compound & symmetry & functional & volume [Å³ per atom] & observed \\
\hline
YCo$_4$Ga & Cmmm & r2SCAN & 14.5 & - \\
V$_9$N$_4$ & R$\bar{3}$m & r2SCAN & 10.7 & - \\
KB$_5$C & P4/nmm & r2SCAN & 10.0 & - \\
kyanite (Al$_2$SiO$_5$) & P$\bar{1}$ & HSE06 & 9.2 & volume 9.19 Å³/atom (diffraction) \\
Mg2TiO4 & Imma & HSE06 & 10.7 & - \\
AgSbO$_3$ (silver antimonate) & Pnn2 & r2SCAN & 13.7 & AgSbO3 (Fd-3m): volume 13.44 Å³/atom (298 K, diffraction) \\
SnSe$_2$ (tin diselenide) & P6$_3$mc & r2SCAN+rVV10 & 26.3 & SnSe2 (P-3m1): volume 25.64 Å³/atom (diffraction) \\
Mn$_2$Ga$_2$S$_5$ & P$\bar{3}$m1 & r2SCAN & 20.3 & - \\
Na$_2$BaO$_2$ & P$\bar{3}$m1 & r2SCAN & 16.8 & - \\
YRhO$_3$ & R$\bar{3}$ & r2SCAN & 12.5 & - \\
BaTi$_3$O$_7$ (barium trititanate) & C2/m & r2SCAN & 12.1 & - \\
Ni$_8$O$_7$ & P2$_1$/m & r2SCAN & 9.2 & - \\